Computed values

La2N (lanthanum nitride) (P4/mmm, #123) | SevenNet-0 (machine-learned potential) (remark: without LO-TO splitting) | highest optical phonon frequency at Γ: 149 1/cm
CaSF (C2/m, #12), lattice fixed to that of BaSF | PET-MAD-S 1.6 (machine-learned potential) (remark: without LO-TO splitting) | highest optical phonon frequency at Γ: 440 1/cm
Pb2CdSnTe4 (lead cadmium tin telluride) (R-3m, #166) | DFT (PBEsol) (remark: without LO-TO splitting) | highest optical phonon frequency at Γ: 129 1/cm
InBrI2 (P-1, #2) | r2SCAN+D3(BJ) (remark: without LO-TO splitting) | highest optical phonon frequency at Γ: 223 1/cm
MoRu7 (Fmm2) | GFN1-xTB (tight binding) (remark: without LO-TO splitting) | highest optical phonon frequency at Γ: 199 1/cm
silicon carbide (Imm2, #44) | PET-MAD-S 1.6 (machine-learned potential) (remark: without LO-TO splitting) | highest optical phonon frequency at Γ: 883 1/cm; vs experimental value: SiC (3-layer polytype, F-43m): highest zone-centre phonon = 795 cm⁻¹ (Raman)
Sr2YFeO6 (strontium yttrium iron oxide) (Fm-3m, #225) | HSEsol (remark: not the ground state; without LO-TO splitting) | highest optical phonon frequency at Γ: 818 1/cm
BaGaAlSe4 (P4/nbm), -1.5% biaxial strain in the (001) plane | DFT (PBEsol) (remark: without LO-TO splitting) | highest optical phonon frequency at Γ: 390 1/cm